First-principles data

Formula  Symmetry  System  measured  Theory  Remark  Result
TiNbMn2Fe2 intermetallic  Cmc21  -  -  LDA  -  formation energy per atom -0.3 eV per atom
NbSiC2  P63mc  (10-10) surface, 5.5 Å film  -  LDA  doubtful: the gap is so narrow that the bands may be crossed or inverted  calculated bandgap 0.1 eV
PdPtTe4O10  P-1  -  -  rVV10  -  electron band mass 2.09 m_e
ordered Zn0.25Hg0.25Cd0.5Te  C2  -  -  HSE06@PBE  -  calculated bandgap 1.2 eV
wurtzite MgTe  P63mc  -  formation enthalpy -209.2 kJ/mol (wurtzite, 298 K)  PBE+D3  doubtful: it includes the strain energy of another functional's geometry  formation energy per atom -0.9 eV per atom
rock-salt ScP  Fm-3m  (110) surface, 3.7 Å film  -  PET-OMat-S (machine-learned potential)  -  surface formation energy 1.2 J/m2
NaBiS2 (sodium bismuth sulfide)  R-3m  -  NaBiS2 (alloy, Fm-3m): band gap 1.4 eV (nanostructure, optical absorption)  GGA-PBEsol  -  calculated minimum direct energy gap 1.510 eV
MoReS2Te2  Imm2  P substituting for S (next to 2 Mo and 1 Re), 1 in 8  -  AM05  -  average DOS within approximately ±0.4 eV of the Fermi level 0.473 states/eV per atom
PtSe2  Pa-3  -  -  GGA-PBEsol  -  formation energy per atom -0.2 eV per atom
CaBeTiPb2 intermetallic  P4/nmm  (100)-oriented surface, d_slab = 6.7 Å  -  GGA-PBE  -  average nearest-neighbor distance 2.727 angstrom; separation of the film's two opposite outermost atomic planes 5.252 angstrom; min. internuclear distance 2.518 angstrom
ordered K0.5Na0.5H  -  (110) slab, t_film ≈ 10 Å, surface ∥ parent {100}_cubic, outermost K → Tl  -  LAK  -  calculated bandgap 2.0 eV
tetragonal ZrAl3  -  (100)-oriented surface, d_slab = 6.0 Å  -  r²SCAN  doubtful: it includes the strain energy of another functional's geometry  surface formation energy 1.8 J/m2
MoGeSi  I4mm  (110) surface, 11.6 Å film  -  GGA-PBE  -  average nearest-neighbor distance 2.582 angstrom; separation of the film's two opposite outermost atomic planes 9.501 angstrom; min. internuclear distance 2.510 angstrom
BeCd2SSe2  Imm2  -  -  GGA-PBE  -  formation energy per atom -0.7 eV per atom
ordered Cu2Sb0.5As0.5  P4mm  Ga substitutional on As, site fraction 1/4  -  GGA-PBE  -  a-axis length 3.921 angstrom; lattice parameter c 6.081 angstrom; ⟨d⟩ from the doped site to its 9 NNs 2.678 angstrom; relative change in mean atomic volume -0.309 %
ordered In0.5Ga0.5P0.5As0.5  P3m1  neutral Ga-on-In antisite defect, 36-atom host supercell, chemical potentials taken from the elemental phases  -  PET-OMat-S (machine-learned potential)  -  formation energy -0.4 eV
ZrTiO4  Pmma  (100) surface, 3.9 Å film  bulk ZrTiO4 (alloy, Pbcn): band gap 3.65 eV (diffuse reflectance at room temperature)  GGA-PBE  -  calculated bandgap 2.9 eV
α-cristobalite GeO2  -  -  GeO2 (P42/mnm): volume 9.22 Å³/atom (diffraction)  GGA-PBE  -  cell volume per atom 16 A^3/atom
ordered WS1.25Se0.75  P3m1  Nb substitutional on W (site 4 of 4), site fraction 1/12  -  MACE-MPA-0 (machine-learned potential)  doubtful: it includes the strain energy of another functional's geometry  ΔE_sub -0.6 eV
InGa3N4  Cm  (010) surface, 4.9 Å film  -  optB86b-vdW  -  E_vac − E_VBM 5.6 eV
hexagonal La2O3  -  (001)-oriented surface, d_slab = 6.0 Å  -  SevenNet-l3i5 (machine-learned potential)  -  surface formation energy 0.6 J/m2
InAs (indium arsenide)  -  (110) slab, thickness of about 9 Å, with substitution of the outermost As by Sb  -  r2SCAN+D3(BJ)  -  E_vac − E_VBM 4.7 eV
ZnSnO3 (zinc tin oxide)  C2/m  (001)-oriented surface, d_slab = 22.9 Å  -  r²SCAN  -  electron affinity 6.0 eV
MnB  -  (001) film, about 8 Å thick  -  revPBE  -  WF 4.5 eV